compound, symmetry, functional, atomic volume [Å^3/atom], experimental value
rhombohedral magnesium nitride (Mg₃N₂), "R3̄c, no. 167", DFT (r2SCAN), 12, -
trigonal AlSiCN, "P3m1, no. 156", DFT (r2SCAN), 10, -
Ba2HfSe4, I4/mmm, r²SCAN+rVV10, 31, -
ZnSc2Se4, Fd-3m, DFT (r2SCAN), 24, -
triclinic Sm₂CoS₂O₁₄Te₂, "P1̄, no. 2", r²SCAN+U, 14, -
rhombohedral RuMn₂Ba₃O₉, "R3m, no. 160", r²SCAN+U, 13, -
monoclinic ordered HfSe₁.₅S₁.₅, "Pm, no. 6", r²SCAN+rVV10, 22, -
PtGeS, Pca21, DFT (r2SCAN), 17, -
CdAl4As4Se, R3m, DFT (r2SCAN), 24, -
monoclinic CaP₂N₄, "Cc, no. 9", DFT (r2SCAN), 12, -
triclinic VNb₄O₁₂, "P1, no. 1", r²SCAN+U, 13, -
wurtzite-stannite MnCu₂GeSe₄, -, DFT (r2SCAN), 22, -
orthorhombic zinc orthostannate (Zn₂SnO₄), "Cmmm, no. 65", DFT (r2SCAN), 12, -
Co10Ge3O16, R-3m, r²SCAN+U, 10, "volume = 10.18 Å³/atom (295 K, diffraction)"
orthorhombic VBa₂N₃, "Cmce, no. 64", DFT (r2SCAN), 18, -
rhombohedral Ni₂CaTeO₆, "R3, no. 146", r²SCAN+U, 11, -
rhombohedral Ba₃InB₃O₉, "R3̄, no. 148", DFT (r2SCAN), 14, -
Rb2HgF4, I4/mmm, DFT (r2SCAN), 21, -
Mg(H2PO4)2·4H2O, P-1, r²SCAN+rVV10, 9, "volume = 8.97 Å³/atom (300 K, diffraction)"
rhombohedral InAuS₂, "R3̄m, no. 166", DFT (r2SCAN), 24, -
orthorhombic aluminum niobate (AlNbO₄), "Pbcn, no. 60", DFT (r2SCAN), 10, -
RbAl(SO4)2, P-3m1, DFT (r2SCAN), 14, -
orthorhombic In₃AsSe₃, "Pmn2₁, no. 31", r²SCAN+rVV10, 29, -
hexagonal barium zinc orthosilicate (BaZnSiO₄), "P6₃, no. 173", DFT (r2SCAN), 15, -